r2SCAN+rVV10 gives the indium strontium fluoride In₂SrF₄ (I4/mmm) a volume of 17.9 Å³ per atom.
r2SCAN meta-GGA predicts that the niobium tungsten titanium carbide NbW₄TiC₆ (P6̄m2) has a density of states within about 0.4 eV of the Fermi level of 0.389 states/eV per atom, a spin polarisation near the Fermi level of 15.12 % and a largest spin moment on one atom of 0.347 μB.
r2SCAN meta-GGA predicts that KNaIn₂I₂Br₂ (P2/m) (remark: doubtful: the cell and its end members may not have kept one structure) has an energy of mixing from KNaIn2I4 and KNaIn2Br4 in the P2/m structure of 10.42 meV/atom.
r2SCAN meta-GGA gives α-SnS (Pnma) a longest distance from Sn to its first shell of neighbours of 2.642 Å.
BLYP gives YSeO (Cmce) a volume of 19.2 Å³ per atom.
r2SCAN meta-GGA predicts that the cesium lead bromide CsPbBr₃ (I4/mcm) has a static dielectric constant of 21.0. As measured, CsPbBr3 (Pnma) has a static permittivity of 20.5 (MHz dielectric measurement).
r2SCAN meta-GGA gives Ru2PtPd (P4/mmm) a density of states within about 0.2 eV of the Fermi level of 1.481 states/eV per atom and a mean Fermi velocity of 3.771 10⁵ m/s.
DSH gives Na₃VS₃Se (R3m) a calculated smallest direct gap of 5.701 eV.
DFT (PBEsol) gives Sc3LuO6 (P3m1) a formation energy of -3.52 eV per atom.
PBEsol+SOC gives the Pt-Cu compound PtCu₃ (Pm3̄m) ((001) plane strained biaxially by +2.4%) a calculated band gap of 0.00 eV. Measurements on unstrained PtCu3 (ordered L1_2, Pm-3m) find a band gap of 0 eV (metallic, no gap).
HSEsol predicts that epsilon-InSe (P6̄m2) (pressurized to 6 GPa) has a calculated smallest direct gap of 1.329 eV. In the lab, InSe (P-6m2) at ambient pressure shows a band gap of 1.31 eV (4 K, near-band-edge photoluminescence peak).
DFT (PBEsol) predicts that the lanthanum platinum copper nitride La₂PtCuN (P4/mmm) has a volume of 19.4 Å³ per atom.
SevenNet-0+D3(BJ) (machine-learned potential) gives the magnesium tin zinc oxide Mg₄SnZnO₆ (P3̄m1) a formation energy of -2.25 eV per atom.
HSE06 hybrid DFT gives Zn₇SeS₅Te (Cm) a formation energy of -0.88 eV per atom.
DFT (PBEsol) predicts that GaAl₃Sb₃As (Pmm2) ((100) plane strained biaxially by -1.5%) (remark: without LO-TO splitting) has a highest zone-center phonon of 349 cm⁻¹.
HSE06 hybrid DFT gives ZrNi6Al (P4/mmm) (at 16 GPa) a lowest optical phonon at the zone centre (negative if imaginary) of 158.4 cm⁻¹.
DFT (PBEsol) predicts that Cd3Sn (Pm-3m) has a bulk modulus of 56 GPa.
HSE06 hybrid DFT predicts that TiTe2 (Fd-3m) has a lowest optical phonon at the zone centre (negative if imaginary) of 71.05 cm⁻¹.
PBEsol on HSE06 bands + spin-orbit coupling gives the indium gallium aluminum phosphide InGa₂AlP₄ (P4̄2m) ((001) plane strained biaxially by +0.5%) an electron mobility at 300 K (mean over directions) of 373.0 cm²/(V s), an electron mobility at 300 K (in the strained plane, on average) of 436.4 cm²/(V s), an electron mobility at 300 K (normal to the strained plane) of 246.1 cm²/(V s), a hole mobility at 300 K (mean over directions) of 236.5 cm²/(V s), a hole mobility at 300 K (in the strained plane, on average) of 205.6 cm²/(V s) and a hole mobility at 300 K (normal to the strained plane) of 298.3 cm²/(V s).
r2SCAN meta-GGA predicts that wurtzite InP (+1.5% [11̄00] uniaxial strain) has an energy relative to the unstrained cell of 1.690 meV/atom and a uniaxial stress, positive in tension of 1.420 GPa.
r2SCAN meta-GGA predicts that MgHfO3 (R3c) has a calculated smallest direct gap of 5.927 eV.
r2SCAN meta-GGA predicts that the zinc yttrium nitride ZnY₃N (Pm3̄m) has a bulk modulus of 87 GPa.
rVV10 gives the titanium tin telluride TiSnTe₆ (Pm) a volume of 31.2 Å³ per atom.
DFT (PBEsol) predicts that Ba3La (P-6m2) (on the lattice of Ba3Sr) has a resistivity times mean free path, ρλ (along c) of 33.38 10⁻¹⁶ Ω m².
GW (G₀W₀@HSE06) predicts that Al7N3Sb4 (R3) has a calculated band gap of 1.43 eV.
PET-MAD-S 1.6 (machine-learned potential) gives the hafnium thorium chloride HfThCl₈ (I4̄m2) a formation energy of -2.24 eV per atom.
HSE06 hybrid DFT gives MnPd7 (Fm-3m) (remark: not the ground state) a lowest optical phonon at the zone centre (negative if imaginary) of 92.93 cm⁻¹.
RS-DDH gives ScAl₄P₃Se₃ (Pmm2) a calculated band gap of 1.52 eV.
DFT-LDA predicts that the Ag-Cu compound AgCu₅ (P6̄2m) has a density of states within about 0.2 eV of the Fermi level of 0.296 states/eV per atom.
B3LYP gives KLuO2 (R-3m) a lowest optical phonon at the zone centre (negative if imaginary) of 97.68 cm⁻¹.
r2SCAN meta-GGA predicts that the zinc tin phosphide ZnSnP₂ (P4̄m2) ((001) plane strained biaxially by -0.8%) has a strain normal to the (001) plane of 0.777 %.
r2SCAN meta-GGA predicts that the Ti-Cu compound Ti₂Cu₃ (C2/m) has a lowest optical phonon at the zone centre (negative if imaginary) of 134.8 cm⁻¹.